formula	space group	case	method	result	experiment
triclinic C4H6N4O3S2	P-1, No. 2	-0.5% biaxial strain in the (100) plane	LDA	effective mass of electrons 3.24 mₑ	-
scheelite-type CaMoO4	I41/a	+1.6% biaxial strain in the (100) plane, other dimensions held	PBEsol	computed band-gap energy 3.36 eV	unstrained CaMoO4 (I41/a): band gap 4.76 eV (single crystal, optical absorption edge)
orthorhombic Al3Ga4N4As3	Imm2, No. 44	-	OFR2	density of states N(E) averaged over approximately EF ± 0.4 eV 0.098 states/eV per atom	-
SrAuIn	Pnma	+2.25% biaxial strain in the (001) plane	PBEsol	density of states N(E) averaged over approximately EF ± 0.4 eV 0.518 states/eV per atom; strain energy per atom 4.239 meV atom⁻¹; average in-plane stress (σxx + σyy)/2 (tensile > 0) 1.153 GPa	-
WAs2	C2/m	-1.2% biaxial strain in the (100) plane	HSE06	density of states N(E) averaged over approximately EF ± 0.2 eV 0.271 states/eV per atom	-
MgTiAg4	Cmmm	+0.75% uniaxial strain along [100]	PBEsol	density of states N(E) averaged over approximately EF ± 0.2 eV 0.486 states/eV per atom; strain energy per atom 0.546 meV atom⁻¹; axial stress under uniaxial loading (tensile positive) 1.251 GPa	-
C7H4I2O	P21	-	r²SCAN+D3(BJ)	computed minimum direct energy gap 2.297 eV	-
orthorhombic HfTiTe4	Imma, No. 74	-	r²SCAN+D3(BJ)	mass density 6.951 g/cc; average nearest-neighbour interatomic distance 2.805 Å; cell length a 7.867 Å; lattice constant b 7.996 Å; c 11.19 Å; shortest interatomic distance involving Ti 2.791 Å	-